First-principles data

| compound | space group | system | theory | computed minimum direct energy gap [eV] | observed |
|---|---|---|---|---|---|
| S5 Se3 Sn4 | Cm, monoclinic | Cm-ordered, unlike-pair fraction 46% | PBE+D3(BJ) | 0.656 | SnS1.25Se0.75 (alloy, P-3m1): optical gap 1.71 eV (300 K, piezoreflectance) |